{"formula": "BiSe", "sg": "Cmcm", "case": "(151) face", "xc": "r2SCAN+D4", "work function [eV]": 4.54}
{"formula": "Rb2W2O7", "sg": "P-1", "xc": "r2SCAN", "volume [Å³ per atom]": 17.6}
{"formula": "BaHgSe", "sg": "P63/mmc", "xc": "r2SCAN+rVV10", "theoretical band gap [eV]": 0.70}
{"formula": "Al2IrOsZn", "sg": "I4mm", "xc": "r2SCAN", "net moment [μB per atom]": 0.00}
{"formula": "Na3Ga3Te2O12", "sg": "R-3c", "xc": "r2SCAN", "energy of formation [eV per atom]": -1.65}
{"formula": "TiNi15Cu14H16", "sg": "P4", "xc": "r2SCAN", "volume [Å³ per atom]": 8.0}
{"formula": "FeGe16O48PSi6", "sg": "P1", "xc": "r2SCAN", "shear modulus [GPa]": 30, "Young's modulus [GPa]": 72}
{"formula": "ClO3Sn2Y", "sg": "P4/nmm", "xc": "r2SCAN+rVV10", "shear modulus [GPa]": 35, "Young's modulus [GPa]": 86}
{"formula": "MoO6Tl2", "sg": "P2/c", "xc": "r2SCAN", "net moment [μB per atom]": 0.00}
{"formula": "rock-salt CCe", "xc": "r2SCAN", "energy of formation [eV per atom]": -0.20}
{"formula": "Be5Cu15Mg13", "sg": "P3m1", "xc": "PBEsol", "energy of formation [eV per atom]": -0.09}
{"formula": "Eu2HoO6Ta", "sg": "P21/c", "xc": "r2SCAN", "remark": "4f moments left out", "largest atomic moment [μB]": 6.65, "magnetisation [T]": 0.00, "lead of parallel spins over the best other order [meV per magnetic atom]": -3}
{"formula": "GeMoSc", "sg": "Pnma", "case": "(001) face", "xc": "r2SCAN", "work function [eV]": 3.80}
{"formula": "GeSe2", "sg": "Fdd2", "xc": "r2SCAN+rVV10", "bulk modulus [GPa]": 21}
{"formula": "NiRh2Ti", "sg": "P63/mmc", "case": "(10-12) face", "xc": "r2SCAN", "surface energy [J/m²]": 2.51}
{"formula": "Cd2CsCuGa6Sn8Te8", "sg": "R-3m", "xc": "HSE06", "theoretical band gap [eV]": 0.00}
{"formula": "KMgNaSe4Sn", "sg": "P422", "xc": "r2SCAN+rVV10", "mean surface energy of the equilibrium shape [J/m²]": 0.38, "share of the equilibrium shape on its main form of face [%]": 39, "flatness of the equilibrium shape": 1, "elongation of the equilibrium shape": 2.39, "sphericity of the equilibrium shape": 0.87, "formation energy of a 5 nm particle [eV per atom]": -1.015}
{"formula": "Ag8Ba2Cd6Pt3", "sg": "R-3m", "case": "(10-11) face", "xc": "r2SCAN", "work function [eV]": 3.39}
{"formula": "InO3Ta", "sg": "Fd-3m", "case": "(331) face", "xc": "r2SCAN", "surface energy [J/m²]": 0.90}
{"formula": "δ-CaO3Te", "xc": "r2SCAN+rVV10", "volume [Å³ per atom]": 16.8, "observed": "CaO3Te (P-1): volume 16.44 Å³/atom (250 K, diffraction)"}
{"formula": "Ni3SiW2", "sg": "P63/mmc", "xc": "r2SCAN", "volume [Å³ per atom]": 12.0}
{"formula": "Ir2NaNi8Si2Sr6Zn3", "sg": "P-3m1", "xc": "r2SCAN+rVV10", "volume [Å³ per atom]": 21.9}
{"formula": "In3KSe6Tl2", "sg": "C2/m", "xc": "r2SCAN+rVV10", "density [g/cm³]": 6.56, "energy above competing phases [meV/atom]": 22, "cohesive energy [eV/atom]": 3.27}
{"formula": "CoNaNdSi", "sg": "P4/nmm", "xc": "r2SCAN+rVV10", "volume [Å³ per atom]": 24.2}
{"formula": "As2Ca2SZn2", "sg": "R-3m", "xc": "r2SCAN+rVV10", "net moment [μB per atom]": 0.00}
{"formula": "Ge4IrNi3", "sg": "Pm", "case": "(011) face, sites: 1", "xc": "RPA, on RPBE's structures", "adsorption energy of H in the RPA [eV]": -0.20}
{"formula": "Ba3Cu4F3LaOSe4", "sg": "P-1", "case": "(1-22) face", "xc": "r2SCAN", "remark": "on (1−22), next to Ba and O", "barrier to splitting gaseous H2 in r2SCAN [eV]": 0.36, "barrier to splitting adsorbed H2 in r2SCAN [eV]": 0.48, "transition-state energy for splitting H2 in r2SCAN [eV]": 0.36, "energy of H2's fragments side by side in r2SCAN [eV]": 0.12}
{"formula": "La5Ni3Ga2Si3BrF", "sg": "R3m", "xc": "r2SCAN+rVV10", "remark": "the magnetic order is undecided", "largest atomic moment [μB]": 0.22, "magnetisation [T]": 0.03, "size of the spin polarisation at Fermi level [%]": 7}
{"formula": "ilmenite-type GeMgO3", "case": "interstitial Cl (Cl_i)", "xc": "r2SCAN, against HSE06's band edges", "defect's donor level, below the conduction-band bottom [eV]": 2.38, "defect's acceptor level, above the valence-band top [eV]": 3.56, "defect's deepest level, from the nearer band edge [eV]": 2.38}
{"formula": "AsB3Ca9O9Sb2", "sg": "P63/mcm", "xc": "r2SCAN", "shear modulus [GPa]": 46, "Young's modulus [GPa]": 113}
{"formula": "Al3InN4", "sg": "Pmn21", "case": "(120) face", "xc": "r2SCAN", "surface energy [J/m²]": 2.09}
{"formula": "AsO6PtY", "sg": "P-31c", "xc": "r2SCAN", "bulk modulus [GPa]": 178}